Computed values

compound, space group, system, functional, remark, result, measured
Sc4Ir7Ga6, Im-3m, -, r2SCAN+rVV10, -, bulk modulus 186 GPa, -
Ag4 Rb1 Sb2, R3̄m, spin-restricted, r2SCAN, -, V/N 26 Å³ per atom, -
NiTh4S3, I4/mmm, -, r2SCAN+rVV10, -, net magnetization 0.0 Bohr magnetons per atom, -
Ca8Ge7AsO24, P-1, -, r2SCANh, -, ΔEf -2.4 eV per atom, -
Mn4 Si2 Tb1, P4₂/mnm, -, r2SCAN, 4f levels left out, calculated E_gap 0.0 eV, -
TiP₂ (titanium diphosphide), Pnma, -, r2SCAN, -, V/N 14 Å³ per atom, -
Mg15ZnTa8N24, P1, -, r2SCANh, -, calculated E_gap 4.1 eV, -
AlC4N2H4Br3, C2/c, -, r2SCAN+D4, -, V/N 15 Å³ per atom, "volume 15.39 Å³/atom (123 K, diffraction)"
FeSbS, P21/c, -, r2SCANh, -, V/N 16 Å³ per atom, volume 16.63 Å³/atom (diffraction)
Ca1 Zn11 (110) surface, I4₁/amd, -, r2SCAN, -, surface energy σ 1.1 J/m², -
SrAg9Zn2, I41/amd, (101) surface, r2SCAN, -, surface energy σ 0.9 J/m², -
GeSi2Se6, Fdd2, -, r2SCAN+rVV10, -, bulk modulus 22 GPa, -
CaMg2Bi2, P-3m1, neutral Mg vacancy, r2SCAN, -, change in net spin moment caused by a single vacancy 0.00 μ_B, -
Ir1 Si64, R3̄m, Clᵢ, r2SCAN, -, volume occupied by a single inserted Cl atom 21.1 Å^3; difference in total cell magnetic moment (with minus without one interstitial Cl atom) 0.00 μ_B, -
K2CuTaSe4, Fddd, -, r2SCAN, -, V/N 30 Å³ per atom, "volume 28.92 Å³/atom (293 K, diffraction)"
In2 N2 Nb1 Ti3 (101̄1) surface, P3m1, -, LDA, -, surface energy σ 2.0 J/m², -
Ca2GdRuO6, C2/m, -, r2SCAN+rVV10, -, V/N 13 Å³ per atom, -
Be1 Ca2 P2 (130) surface, Cmc2₁, -, the study of adsorption in HSE06 (starting from r2SCAN's structures), -, HSE06 adsorption energy of O -0.52 eV; HSE06 adsorption energy of S -0.98 eV; E_ads(O) − E_ads(S) (HSE06) 0.46 eV, -
As1 Fe1 Hf1, Pnma, -, r2SCAN, -, maximum atomic magnetic moment μ_max 2.47 μ_B; Js 0.00 T; abs((N_↑ − N_↓)/(N_↑ + N_↓)) at EF 0.00 %; energy advantage of parallel spin alignment over the best alternative arrangement -32 meV per magnetic atom, -
Bi2 Ce3 S1 (101̄3) surface, P3̄m1, -, r2SCAN, -, work function 3.1 eV, -
Au2 Na1 Zn3, P6/mmm, -, r2SCAN, -, volumetric mass density 9.38 g/cm³; energy above the convex hull of competing phases 32 meV per atom; cohesive energy (E_coh) 2.32 eV per atom; Fermi-level density of states 0.36 per eV per atom, -
ScHf4N5, R-3m, dilute Mn solute, r2SCAN, -, dissolution energy of manganese -0.11 eV; solution enthalpy ΔH_sol of Mn at the solid solubility limit -0.11 eV; volume change per Mn solute atom -1.2 Å^3, -
B19 VPt, Pmma, (100) surface, r2SCAN, -, surface energy σ 2.3 J/m², -
Au1 P2 Se6 V1, P1, -, r2SCAN+rVV10, the magnetic order is undecided, net magnetization 0.2 Bohr magnetons per atom, -
NaTaO₃ (sodium tantalum oxide), Cmcm, -, r2SCAN+rVV10, -, volumetric mass density 7.17 g/cm³; energy above the convex hull of competing phases -54 meV per atom; cohesive energy (E_coh) 6.54 eV per atom, NaTaO3 (Pnma): density 7.127 g/cm³ (single crystal)
Sb1 Se4 Te1, P1̄, -, r2SCAN+rVV10, -, ΔEf 0.0 eV per atom, -
ilmenite CdSnO3, R-3, -, r2SCAN, -, V/N 13 Å³ per atom, -
LiNbO3-type PbZnO₃, -, -, r2SCAN, -, volumetric mass density 8.69 g/cm³; energy above the convex hull of competing phases 10 meV per atom; cohesive energy (E_coh) 3.75 eV per atom, -
ScSiTe3, P-31m, -, r2SCAN+rVV10, -, volumetric mass density 4.93 g/cm³; energy above the convex hull of competing phases -35 meV per atom; cohesive energy (E_coh) 4.09 eV per atom, -
As1 O1 Y2 (101̄4) surface, R3̄m, -, r2SCAN+rVV10, -, work function 2.7 eV, -
LaNi, Cmcm, -, r2SCAN+rVV10, -, net magnetization 0.0 Bohr magnetons per atom, -
titanium tin carbide MAX phase (101̄2) surface, -, -, r2SCAN, -, surface energy σ 1.8 J/m², -